First-principles data

1. rhombohedral In2PSb in R3m, #160: DFT-LDA formation energy per atom -0.11 eV per atom
2. rock-salt TiN in Fm-3m, +1% uniaxial strain along [001]: r2SCAN meta-GGA atomic volume 9.6 Å3/atom [experiment: unstrained TiN (Fm-3m): volume = 9.49 Å³/atom (diffraction)]
3. cubic Hg4Se3S in P-43m, #215, +2.4% biaxial strain parallel to (001): DFT (PBEsol) atomic volume 28.4 Å3/atom
4. rhombohedral Pt2LaSi in R-3m, #166: PET-OMat-S (machine-learned potential) lowest q = 0 optical phonon frequency ν_opt (minus sign if imaginary) 79.69 cm⁻¹
5. orthorhombic Ta2SrBaO6 in Amm2, #38: SevenNet-0 (machine-learned potential) lowest q = 0 optical phonon frequency ν_opt (minus sign if imaginary) 54.84 cm⁻¹
6. rhombohedral Al2GaIn4P7 in R3m, #160: GFN1-xTB (tight binding) (remark: without LO-TO splitting) ω_max(Γ) 392 cm⁻¹
7. monoclinic Pd2Pt2GeSi3 in Pm, #6, -3.6% uniaxial deformation along [100]: CHGNet 0.3.0 (machine-learned potential) strain energy 3.757 meV per atom, applied uniaxial stress (σ > 0 for tension) -2.675 GPa
8. orthorhombic PbSO4 in Pmn2_1, #31: DFT (PBE) formation energy per atom -1.43 eV per atom [experiment: PbSO4 (BaSO4 type, Pnma): formation enthalpy = -918.4 kJ/mol (298 K)]
9. monoclinic Ni6PtIrSi8 in Pm, #6, +2.4% biaxial strain parallel to (001): DFT (PBEsol) maximum first-shell Pt–neighbour separation r_max 2.765 Å, strain along the (001) plane normal -2.515 %
10. hexagonal Ni3LaB2 in P6/mmm, #191: DFT (PBEsol) N(E) within ~0.2 eV of E_F 0.722 states/eV per atom
11. Sb2Te3 in R-3m, at 6 GPa: PBE+D3 calculated VBM–CBM gap 0.00 eV [experiment: Sb2Te3 (R-3m) at ambient pressure: band gap = 0.3 eV (300 K)]
12. B2 RhY in Pm-3m, #221: SCAN (remark: doubtful) N(E) within ~0.2 eV of E_F 0.484 states/eV per atom, mean carrier speed at the Fermi energy 5.323 10⁵ m/s